DFT results

* Na2ClF [P4/mmm]: PBE density 2.228 g/cm3, mean distance to the closest neighbouring atom 2.640 Å, average distance from F to its 6 nearest neighbors 2.655 Å, average distance from Cl to its 6 nearest neighbors 2.655 Å
* B27 TiSi: LDA lattice constant a 6.407 Å, unit cell dimension b 3.597 Å, cell length c 4.931 Å, density 4.438 g/cm3, mean distance to the closest neighbouring atom 2.453 Å, shortest interatomic distance 2.380 Å; vs lab value: a = 6.55, b = 3.64, c = 4.99 Å (published cell of synthetic TiSi, on the paper's own axes), density 4.24 g/cm³ (orthorhombic)